PBEsol run on CsTlTiH6 (P3m1) finished: average volume per atom = 14.7 Å3/atom
MACE-MPA-0 (machine-learned potential) run on B1 NdS finished: average volume per atom = 23.8 Å3/atom; vs observed: volume 23.33 Å³/atom (diffraction)
r2SCAN+D4 run on ordered InP₀.₅As₀.₅ (P3m1, no. 156) finished: average volume per atom = 26.8 Å3/atom
PBEsol run on Zr₂Ni (I4/mcm, no. 140), 4.5 GPa finished: average volume per atom = 17.1 Å3/atom; vs observed: Zr2Ni (I4/mcm) at ambient pressure: volume 18.47 Å³/atom (diffraction)
PBEsol run on TeSe (P1, no. 1), P1 ordering, 67% unlike pairs finished: average volume per atom = 27.8 Å3/atom
PBEsol run on Fe₃CoPdNi (P4mm, no. 99) finished: average volume per atom = 11.7 Å3/atom
PBEsol run on Ag₆Al₅GaO₁₂ (P-31m, no. 162) finished: average volume per atom = 11.1 Å3/atom
LDA run on SnPbSSe (R3m, no. 160) finished: average volume per atom = 25.1 Å3/atom
PET-OMAD-S+D3(BJ) (machine-learned potential) run on ordered GaTe₀.₅Se₀.₅ (R3m, no. 160) finished: average volume per atom = 25.4 Å3/atom
vdW-DF-cx run on wurtzite BN finished: average volume per atom = 6.0 Å3/atom; vs observed: BN (F-43m): volume 5.91 Å³/atom (diffraction)
MACE-MPA-0 (machine-learned potential) run on ordered Sn₀.₅Ge₀.₅S (Cm, no. 8) finished: average volume per atom = 23.2 Å3/atom
PBEsol run on ordered ScHf₂.₅Zr₀.₅N (Amm2, no. 38), (100) biaxial strain, ε = -0.75% finished: average volume per atom = 17.8 Å3/atom
optB88-vdW run on FeRhPtAl (Pmmm), at 3 GPa finished: average volume per atom = 14.0 Å3/atom
rVV10 run on B1 ScN finished: average volume per atom = 11.6 Å3/atom; vs observed: volume 10.94 Å³/atom (diffraction)
PBE run on ordered Mg₀.₆Zn₀.₄O (R-3m, no. 166) finished: average volume per atom = 9.8 Å3/atom
rigid-ion Morse (force field) run on karrooite (MgTi₂O₅) (Cmcm, no. 63), (001) biaxial strain, ε = +3% finished: average volume per atom = 12.1 Å3/atom; vs observed: unstrained MgTi2O5 (Cmcm): volume 11.37 Å³/atom (diffraction)
r2SCAN run on Ru₃IrO₈ (C2/m, no. 12) finished: average volume per atom = 10.5 Å3/atom
PBE+U run on Gd3GaO6 (Cmc21) finished: average volume per atom = 14.3 Å3/atom; vs observed: volume 13.90 Å³/atom (293 K, diffraction)
r2SCAN run on Pb₆SeTe₅ (P-3m1, no. 164), uniaxially strained by +2% along [11-20] finished: average volume per atom = 34.2 Å3/atom
PBEsol run on chalcopyrite CuInSe₂ (I-42d, no. 122), 1 GPa finished: average volume per atom = 23.8 Å3/atom; vs observed: CuInSe2 (I-42d) at ambient pressure: volume 24.24 Å³/atom (diffraction)
r2SCAN run on ordered K₀.₄Na₀.₆Cl (I4/mmm, no. 139) finished: average volume per atom = 26.1 Å3/atom
MACE-MPA-0 (machine-learned potential) run on YIn₂Ga₉N₁₂ (P1, no. 1), (010) biaxial strain, ε = -3% finished: average volume per atom = 12.3 Å3/atom
SevenNet-l3i5 (machine-learned potential) run on ordered In₀.₅Al₀.₅P₀.₅As₀.₅ (R3m, no. 160) finished: average volume per atom = 24.7 Å3/atom
PBE run on Cr₂Si (P-3m1, no. 164), (11-20) biaxial strain, ε = -0.8% (remark: doubtful) finished: average volume per atom = 11.8 Å3/atom
PET-OMat-S (machine-learned potential) run on Pb₃Ge₂Si (P3m1, no. 156), 0.5 GPa finished: average volume per atom = 32.3 Å3/atom
GFN1-xTB (tight binding) run on ordered In₀.₅Al₀.₂₅Ga₀.₂₅N (Cm, no. 8), (100) biaxial strain, ε = -1% finished: average volume per atom = 14.6 Å3/atom
PBEsol run on 21R-SiC (R3m, no. 160), (0001) biaxial strain, ε = +1% finished: average volume per atom = 10.5 Å3/atom; vs observed: unstrained SiC (P3m1): volume 10.35 Å³/atom (diffraction)
PBE run on WMo₂Ni₂ (C2/m, no. 12) finished: average volume per atom = 13.9 Å3/atom
SevenNet-l3i5 (machine-learned potential) run on Cs₂HfS₃ (P2₁/m, no. 11), uniaxially strained by -0.75% along [001] finished: average volume per atom = 30.3 Å3/atom
PBE run on CsYTi₂O₆ (P4/mmm, no. 123), 5 GPa finished: average volume per atom = 12.1 Å3/atom
PBE+D3(BJ) run on TiSn₃S₈ (Pm, no. 6), (001) biaxial strain, ε = -0.8% finished: average volume per atom = 21.5 Å3/atom
PBEsol run on PbSc₂ZrO₆ (R32, no. 155) finished: average volume per atom = 12.7 Å3/atom